Computed values

TiPS3 [R-3], -1% (0001) biaxial strain by PBE+D3(BJ) => volume per atom 17.9 A^3/atom
SrAl2HfO6 [P4/mmm], at 3 GPa by DFT (PBEsol) => directionally averaged hole effective mass (harmonic mean) 0.822 m_e
cobalt monosilicide [Fm-3m] by DFT-LDA => DOS within ~0.2 eV of EF 0.717 states/eV per atom
cesium bismuth bromide perovskite, ε_[1-100] = +3%, uniaxial by DFT (PBEsol) => mean ε_trans -0.790 %
Ti2NF2Cl [Pmmm] by DFT (PBEsol) => volume per atom 13.2 A^3/atom
molybdenum diselenide, 2D sheet, same cell size and shape as MoS2 by DFT-LDA => electron effective mass 0.53 m_e
2H-copper gallium oxide [P6_3/mmc], -1% (0001) biaxial strain by PET-OMAD-S (machine-learned potential) (remark: without LO-TO splitting) => highest Γ-point phonon frequency 749 1/cm [lab value: unstrained CuGaO2 (rhombohedral delafossite, R-3m): highest zone-centre phonon 729 cm⁻¹ (Raman spectroscopy)]
HfSn4S10 [P-3m1] by MACE-MPA-0+D3(BJ) (machine-learned potential) => volume per atom 22.0 A^3/atom
Sn5Ge7 [C2] by DFT (r2SCAN) (remark: doubtful: the gap is so narrow that the bands may be crossed or inverted) => calculated bandgap energy 0.09 eV
Pb2TiSnO6 [P4mm], ε = +1% along [001], all other strain components zero by DFT (PBEsol) => mean nearest-neighbour distance 2.078 Å, shortest center-to-vertex distance in the O coordination polyhedron 1.809 Å, longest O bond length in the first coordination shell 2.147 Å
In3PSb2 [P3m1] by DFT (r2SCAN) => volume per atom 31.9 A^3/atom
ScHfSi [P6_3/mmc] by DFT (PBEsol) => DOS within ~0.2 eV of EF 1.032 states/eV per atom
PtPdNi2Si4 [Pm], +2% (001) biaxial strain by DFT (PBEsol) => DOS within ~0.2 eV of EF 0.275 states/eV per atom
Hf4BNS2 [P-3m1] by PET-OMat-S (machine-learned potential) => volume per atom 15.2 A^3/atom
GaAl2N3 [P3m1], +3% uniaxial strain along [0001], other dimensions held by PBE+D3 => electron effective mass 0.23 m_e
BiSb3SeTe5 [Cm], +2.4% (100) biaxial strain by PBE+D3(BJ) => strain energy 7.439 meV/atom, average in-plane stress (σxx + σyy)/2 (tensile > 0) 1.567 GPa
HfTiSi2 [Cmmm] by DFT (r2SCAN) (remark: doubtful) => mean Fermi velocity ⟨vF⟩ 4.283 10⁵ m/s
WMo3N4 [P2/m] by DFT (PBEsol) (remark: without LO-TO splitting) => highest Γ-point phonon frequency 637 1/cm
MgSnZn2O4 [Cm], ε_[001] = +4.5%, uniaxial by rev-vdW-DF2 => volume per atom 12.8 A^3/atom
Sn2Si2Ge3C [Cm], -1.5% biaxial strain in the (100) plane by DFT (PBE) => length of lattice vector a 14.85 Å, cell length b 3.822 Å, lattice constant c 6.846 Å, crystallographic density Dx 5.035 g/cc, mean nearest-neighbour distance 2.280 Å, shortest center-to-vertex distance in the C coordination polyhedron 2.056 Å
Sn2SbAsTe5 [P3m1] by LAK (remark: doubtful: it includes the strain energy of another functional's geometry) => heat of formation -0.01 eV per atom
TaBi2SbO10 [P4mm] by DFT (PBE) => DOS within ~0.4 eV of EF 0.253 states/eV per atom
Hf3ZrS8 [P-4m2] by GW (G₀W₀@PBE) => calculated bandgap energy 1.26 eV
SnPF [P-6m2] by PET-MAD-S 1.6 (machine-learned potential) => heat of formation -0.54 eV per atom